First-principles data

Formula, Space group, Case, experiment, Method, Remark, Result
Sb₂SeTe₂, -, "neutral tellurium antisite on the antimony site (Te_{Sb}) (next to 2 Se and 4 Te) in a sheet, 20-atom cell", -, HISS, doubtful, computed largest gap near EF 0.292 eV; total magnetic moment per cell 0.999 μ_B
Rh₂CuSi (rhodium copper silicide), "P4/mmm, #123", "neutral helium interstitial defect (Heᵢ), 32-atom cell", -, SG4, -, density of states N(E) averaged over approximately EF ± 0.4 eV 0.416 states/eV per atom
Ba₄MgZn₃Ge₄ (barium magnesium zinc germanide), "Imm2, #44", -, -, HSE06, doubtful: it includes the strain energy of another functional's geometry, ΔHf -0.53 eV atom⁻¹
YGaSe2, R-3m, -, -, GLLB-SC, -, hole effective mass (harmonic mean over directions) 0.243 m0
MnAl₆Si₂ (manganese aluminum silicide), "P-62m, #189", "(10-10) surface plane, 5.9 Å film", -, BEEF-vdW, -, computed Eg 0.00 eV
In₂BSb₃, "I-4m2, #119", -, -, HSE06, doubtful: it includes the strain energy of another functional's geometry, ΔHf 0.20 eV atom⁻¹
CdHgSSe, P3m1, "(11-20) surface, 4.2 Å film", -, LDA, -, surface energy σ 0.40 J m⁻²
HfTiMoCu, P4mm, "(110) surface, 6.9 Å film", -, mTASK, -, WF 3.77 eV
MnS2, R-3m, -, -, LDA, doubtful: it relaxed to a cell whose proportions differ from the given one's by over 8%, mL (most magnetic element) 0.001 μ_B
NbFeNiGa intermetallic, "F-43m, #216", "neutral niobium antisite on the iron site (Nb_{Fe}), 32-atom cell, from the pure elements", -, r2SCAN, doubtful, ΔEf 1.75 eV
TaO₂F, "Imma, #74", "neutral oxygen vacancy (V_{O}) (site 1 of 2), 32-atom cell", "undoped TaO2F (perovskite-type with empty A site, Pm-3m): band gap = 4.1 eV (powder, diffuse reflectance)", MS-B86bl, "doubtful: the moment doesn't fit the electron count, so bands are partly filled on this k-mesh", computed largest gap near EF 2.876 eV; computed HOMO-LUMO gap 0.000 eV
Y₄Sc₃InN₈ (yttrium scandium indium nitride), "R3m, #160", "neutral yttrium vacancy (V_{Y}) (site 4 of 4), 48-atom cell", -, HSE06, "doubtful: the moment doesn't fit the electron count, so bands are partly filled on this k-mesh", computed largest gap near EF 1.252 eV; computed HOMO-LUMO gap 0.000 eV; total magnetic moment per cell 1.889 μ_B; maximum spin magnetic moment on a single atom 0.340 μ_B
ZrSiO₄, "I4₁/amd, #141", "magnesium on the silicon site (Mg_{Si}), 1 in 6", -, WC, -, total magnetic moment per cell 2 μ_B; maximum spin magnetic moment on a single atom 0.285 μ_B
MgHfTi2C, P4/mmm, -, -, LDA, -, density of states N(E) averaged over approximately EF ± 0.4 eV 0.656 states/eV per atom
Cd₅HgSe₆ (cadmium mercury selenide), "R3, #146", -, -, HSE06, -, computed largest gap near EF 1.236 eV; computed HOMO-LUMO gap 1.236 eV
Hg₂Mo₂NiIr₃ intermetallic, "I4mm, #107", -, -, PBEsol, -, cell volume per atom 15.3 Å³ per atom
CaPdRhGe2, I-4m2, "neutral Rh-on-Ge antisite, 25-atom cell, from the pure elements", -, r2SCAN+SOC, doubtful: it includes the strain energy of another functional's geometry, ΔEf 1.13 eV
BaBiSe₃ (barium bismuth selenide), "P-1, #2", "neutral selenium antisite on the bismuth site (Se_{Bi}), 30-atom cell, from the pure elements", -, r2SCAN, -, ΔEf 1.95 eV
ordered In₀.₆Ga₀.₄N, "Imm2, #44", "neutral gallium antisite on the indium site (Ga_{In}) (site 1 of 2), 30-atom cell, from the pure elements", -, HSE06, doubtful: it includes the strain energy of another functional's geometry, ΔEf -1.09 eV
HfTaAu intermetallic, "P4/nmm, #129", "(100) surface plane, 8.6 Å film", -, PBEsol, -, WF 3.89 eV
Cu₄BiP₁₀ (copper bismuth phosphide), "R3m, #160", "tin on the bismuth site (Sn_{Bi}), 1 in 4", -, r2SCAN+SOC, -, density of states N(E) averaged over approximately EF ± 0.4 eV 0.132 states/eV per atom
In₆N₅As, "P31m, #157", "neutral arsenic self-interstitial (Asᵢ), 36-atom cell, from the pure elements", -, MS-B86bl, doubtful: it includes the strain energy of another functional's geometry, ΔEf 3.62 eV
AlGaS₂I₂, "Pc, #7", -, -, PET-OMat-S+D3(BJ) (machine-learned potential), -, ΔHf -0.91 eV atom⁻¹
SnS, Cmc21, "sheet, 2 layers", "SnS (Pnma): ionisation energy = 4.71 eV (single crystal, 300 K, XPS)", HISS, -, ionization potential 5.25 eV